DFT results

With r2SCAN, we obtain for hexagonal ScSeH (space group P6̄m2) a volume of 14 Å³ per atom.
With PBEsol, we obtain for YCu2GeAs (space group I4mm) a volume of 17 Å³ per atom.
With optB88-vdW+SOC, we obtain for NbTi2Se6 (space group R-3) a density of states within about 0.2 eV of the Fermi level of 0.522 states/eV per atom.
With PBEsol, we obtain for trigonal Zr₄Sn₂CN (space group P3̄m1) a formation energy of -1.1 eV per atom.
With rMS-RPBEl, we obtain for rhombohedral Ga₅PSb₄ (space group R3m) a density of states within about 0.2 eV of the Fermi level of 0.033 states/eV per atom.
Calculations on monoclinic Mg₂Zn₂HfSnO₈ (space group C2/m) with HSE12 (remark: doubtful) yield a hole mass (harmonic mean over directions) of 1.203 m_e.
Calculations on rhombohedral BaPdZn₂ (space group R3̄m) (biaxially strained by +2.4% in the (0001) plane) with r2SCAN (remark: without LO-TO splitting) yield a highest zone-center phonon frequency of 149 cm⁻¹.
With r2SCAN, we obtain for LaTaO4 (space group Cmc21) (+3% biaxial strain in the (100) plane, other dimensions held) (remark: without LO-TO splitting) a highest zone-center phonon frequency of 810 cm⁻¹. In experiments on unstrained LaTaO4 (P21/c), the highest zone-centre phonon is 832 cm⁻¹ (polycrystal, 97.5% dense, infrared reflectivity fit).
Calculations on tetragonal Ni₂Sn (space group P4/nmm) with MACE-MPA-0 (machine-learned potential) yield a volume of 15 Å³ per atom.
Calculations on monoclinic Ba₃Mg₃Pd₃ZnCd₂ (space group Cm) with AM05 yield a theoretical band gap of 0.0 eV.
Calculations on tetragonal Sn₄GeTe₅ (space group I4) with HSE06 yield a formation energy of -0.2 eV per atom.
Calculations on monoclinic Sc₂STeSe (space group P2/m) with r²SCAN+rVV10 yield a lowest optical phonon at the zone centre (negative if imaginary) of 59.97 cm⁻¹.
Calculations on BaSr3Mg2As3P (space group Cm) with WC (remark: doubtful: it includes the strain energy of another functional's geometry) yield a formation energy of -1.1 eV per atom.
Calculations on orthorhombic LiSi₂As₃ (space group Imm2) with PBEsol (remark: without LO-TO splitting) yield a highest zone-center phonon frequency of 414 cm⁻¹.
Calculations on Ti2Mo2Se5Te3 (space group P3m1) with rVV10 yield a lowest optical phonon at the zone centre (negative if imaginary) of 12.17 cm⁻¹.
Calculations on tetragonal Ba₂SbBr (space group P4/mmm) with PBEsol yield a lowest optical phonon at the zone centre (negative if imaginary) of 33.43 cm⁻¹.
Calculations on tetragonal Cu₃AsS₄ with LDA yield a lowest optical phonon at the zone centre (negative if imaginary) of 81.22 cm⁻¹.
With r²SCAN+D3(BJ), we obtain for monoclinic RbIBr (space group C2/m) (remark: doubtful: it includes the strain energy of another functional's geometry) a formation energy of -1.6 eV per atom.
Calculations on trigonal Hf₂ZrS₄Te₂ (space group P3m1) (pressure: 2 GPa) with r²SCAN+D3(BJ) (remark: without LO-TO splitting) yield a highest zone-center phonon frequency of 326 cm⁻¹.
Calculations on tetragonal Cu₂SnGeP₄ (space group I4̄) with PET-OMAD-S (machine-learned potential) yield a formation energy of 0.0 eV per atom.
Calculations on orthorhombic LaIr₂B₂ (space group Fddd) with optB88-vdW yield a density of states within about 0.2 eV of the Fermi level of 0.447 states/eV per atom.
Calculations on hexagonal WVN₂ (space group P6̄) with PBEsol yield a resistivity at 300 K of 12 μΩ cm.
With HSE06, we obtain for trigonal Ag₂GaAl₂ (space group P3̄m1) a theoretical band gap of 0.0 eV.
With r2SCAN, we obtain for cubic Nb₆IrRh (space group Pm3̄) a volume of 17 Å³ per atom.
Calculations on orthorhombic Cd₃S₂Se (space group Cmc2₁) with HSE06 yield a theoretical band gap of 2.0 eV.
Calculations on cubic Cs₂CdGeCl₆ (space group Fm3̄m) with HSE06 yield a formation energy of -1.5 eV per atom.
With r²SCAN+D3(BJ), we obtain for trigonal InGa₇Se₆S₂ (space group P3m1) ([112̄0] axis strained uniaxially by +1%) an energy relative to the unstrained cell of 0.696 meV/atom and a uniaxial stress, positive in tension of 0.892 GPa.
Calculations on rhombohedral KSc₂BiO₆ (space group R3) (pressure: 8 GPa) with HSEsol yield a theoretical smallest direct gap of 2.909 eV.
With AM05, we obtain for orthorhombic LiTiNO (space group Pmmn) a theoretical band gap of 1.1 eV.
Calculations on trigonal SnGe₇C₄ (space group P3m1) ([112̄0] axis strained uniaxially by +1%) with GFN1-xTB (tight binding) (remark: doubtful: the cells may differ in a second way, such as a distortion that only some of them made, so their differences needn't come from the stated change) yield a density of states within about 0.4 eV of the Fermi level of 0.110 states/eV per atom, an energy relative to the unstrained cell of 0.345 meV/atom and a uniaxial stress, positive in tension of 1.329 GPa.
Calculations on Ti3Pt4 (space group I4/mmm) (+1.6% uniaxial strain along [100], other dimensions held) with HSE06 yield a theoretical band gap of 0.0 eV.
With CHGNet 0.3.0 (machine-learned potential), we obtain for tetragonal yttrium dicarbide (space group I4/mmm) ([110] axis strained uniaxially by -2%) a volume of 14 Å³ per atom. As measured, unstrained YC2 (I4/mmm) has a volume of 13.95 Å³/atom (diffraction).